LiPt₂Au₉ (P3̄m1, trigonal) was studied in TM, where its formation enthalpy equals -0.1 eV atom⁻¹.
W₂S₃Te (Pm, monoclinic) was studied in r2SCAN+rVV10 (remark: doubtful: it includes the strain energy of another functional's geometry), where its formation enthalpy equals -0.7 eV atom⁻¹.
Within r2SCAN, HfPd (Cmcm, orthorhombic) is found to have a formation enthalpy of -0.7 eV atom⁻¹. Experiment gives HfPd (Cmcm) a formation enthalpy of -134.8 kJ/mol (high-temperature mixing calorimetry at 1400 K).
Within MS-B86bl, Zr₃BN (R32, rhombohedral) (remark: doubtful: it includes the strain energy of another functional's geometry) is found to have a formation enthalpy of -0.9 eV atom⁻¹.
Within r2SCAN, TiPtNi₂ (Cmcm, orthorhombic) is found to have a formation enthalpy of -0.7 eV atom⁻¹.
Within LDA, ZnCd₃Te₃Se (R3m, rhombohedral) (remark: doubtful: it includes the strain energy of another functional's geometry) is found to have a formation enthalpy of -0.4 eV atom⁻¹.
SnGe4 (Imma) was studied in r2SCAN+rVV10, where its formation enthalpy equals 0.0 eV atom⁻¹.
Within PBEsol, GeSi₆C (P4̄2m, tetragonal) is found to have a formation enthalpy of 0.2 eV atom⁻¹.
HgBr₃ (C2, monoclinic) was studied in HSE06 (remark: doubtful: it relaxed to a cell whose proportions differ from the given one's by over 8%), where its formation enthalpy equals -0.5 eV atom⁻¹.
Au₃Ag₄ (Immm, orthorhombic) was studied in HSE06, where its formation enthalpy equals -0.1 eV atom⁻¹.
Within MACE-MPA-0 (machine-learned potential), TaSiAs (P4/nmm, tetragonal) is found to have a formation enthalpy of -0.5 eV atom⁻¹.
Within PBEsol, MgCu₄In (F4̄3m, cubic) is found to have a formation enthalpy of -0.1 eV atom⁻¹.
Within r2SCAN-L, AgLaSn (P4/nmm, tetragonal) (remark: doubtful: it includes the strain energy of another functional's geometry) is found to have a formation enthalpy of -0.6 eV atom⁻¹.
Within PBEsol, C₅Ge₃Si₂ (R3m, rhombohedral) is found to have a formation enthalpy of 0.5 eV atom⁻¹.
Within r2SCAN, FeB2 (R-3m) is found to have a formation enthalpy of 0.0 eV atom⁻¹.
CsNS3 (R3m) was studied in r2SCAN, where its formation enthalpy equals -0.1 eV atom⁻¹.